DFT results

PdNi2In (I-4m2) by WC (remark: doubtful: it includes the strain energy of another functional's geometry) => formation energy -0.17 eV/atom
Cd2HgMgTe4 (Cm) by PBEsol => hole mass (harmonic mean over directions) 0.139 m_e
V4AuAlC2 (P-6m2) by HSE06 => formation energy -0.56 eV/atom
PtCu3Al4 (P4/mmm) by LDA (remark: doubtful: it includes the strain energy of another functional's geometry) => formation energy -0.38 eV/atom
CsNa2TaSe3O (Cm), pressure: 1 GPa by HSE06 => calculated band gap 3.50 eV
Ag4CoAl5 (P4/mmm) by MACE-MPA-0 (machine-learned potential) (remark: without LO-TO splitting) => highest zone-center phonon frequency 335 cm-1
MgYIr4 (F-43m) by LDA => volume 16.5 Å³/atom
BeCu2SnTe4 (I-4) by PBEsol => calculated band gap 0.00 eV
CH4N2Se (Pmc21), +1.8% shear strain between [100] and [001] by rVV10 => hole mass (harmonic mean over directions) 1.028 m_e, energy relative to the unstrained cell 0.033 meV/atom, shear stress 0.016 GPa
niobium diarsenide (C2/m), biaxially strained by +1.2% in the (001) plane by r2SCAN => longest distance from Nb to its first shell of neighbours 3.456 Å, strain normal to the (001) plane -0.683 %
rhombohedral Lu6MoO12 (R-3), -2% uniaxial strain along [0001] by r2SCAN (remark: doubtful) => mean electron effective mass 4.32 m_e
TiSn3S2Se4Te2 (P3m1) by PBEsol+DMFT => largest lasting moment of a d shell in the paramagnet 0.090 μB, largest instantaneous moment of a d shell 1.527 μB, mass enhancement of the quasiparticles 1.027
PbI2, sheet, -0.5% biaxial strain in its plane by PBEsol => ionization energy 6.29 eV
1T-hafnium diselenide, strained +2.25% in shear between [11-20] and [1-100] by MACE-MPA-0+D3(BJ) (machine-learned potential) => energy relative to the unstrained cell 1.895 meV/atom, shear stress 1.127 GPa
C2N2O6S2 (C2/c), pressure: 6 GPa by RS-DDH => calculated band gap 6.63 eV
KInI3 (R-3) by N12 => bulk modulus 11 GPa
NpPt2Ge2 (I4/mmm) by HISS (remark: not the ground state; doubtful: it relaxed to a cell whose proportions differ from the given one's by over 8%) => density of states within about 0.2 eV of the Fermi level 0.437 states/eV per atom, spin polarisation near the Fermi level -12.21 %, largest spin moment on one atom 3.953 μB
CoNiAs (P4/nmm) by TPSS (remark: doubtful: it includes the strain energy of another functional's geometry) => formation energy -0.22 eV/atom
Mn2FeSn (P4/mmm) by r2SCAN (remark: doubtful) => formation energy 0.01 eV/atom
LaSO (Cmce), biaxially strained by -3.6% in the (010) plane by PET-OMAD-S (machine-learned potential) => energy relative to the unstrained cell 17.03 meV/atom, mean in-plane stress, positive in tension -3.937 GPa
Bi2Sb4O8BrCl (I4/mmm) by r2SCAN => density 7.144 g/cm³, mean distance to the nearest neighbour 2.353 Å, lattice constant a 5.421 Å, lattice constant c 18.17 Å, mean distance from the Bi site to its 8 nearest neighbours 2.450 Å
Ta2Mo3 (C2/m) by SCAN => density of states within about 0.2 eV of the Fermi level 0.520 states/eV per atom
Rh3PO7 (R3m) by SevenNet-0 (machine-learned potential) => bulk modulus 155 GPa
Cs2BaZn2Te4 (C2/m) by SevenNet-0+D3(BJ) (machine-learned potential) => lowest optical phonon at the zone centre (negative if imaginary) 34.72 cm⁻¹
mercurous iodide (P6_3mc), pressure: 0.5 GPa by r²SCAN+D4 => volume 37.5 Å³/atom; vs experiment: HgI (I4/mmm) at ambient pressure: volume 34.92 Å³/atom (150 K, diffraction)
lanthanum trihydride (P6_3/mmc) by PBEsol+D3(BJ) => formation energy -0.72 eV/atom
Sc3RuIr2Al3 (P-62m), -3.6% axial strain in the [0001] direction by r2SCAN => volume 16.5 Å³/atom
LiBa2CuP2 (P-6m2) by HSE06 => formation energy -0.95 eV/atom
C6H12N2O4Sn (C2/c) by HSE06 (remark: doubtful) => hole mass (harmonic mean over directions) 4.659 m_e
PdSiSe (Pca2_1), constrained to the PdSiS lattice by HSE06 => calculated smallest direct gap 1.282 eV
silver pyrosilicate (C2/m) by r2SCAN => volume 14.2 Å³/atom; vs experiment: volume 14.11 Å³/atom (diffraction)
HfTi2NiSi4 (Pm) by MACE-MPA-0 (machine-learned potential) => formation energy -0.59 eV/atom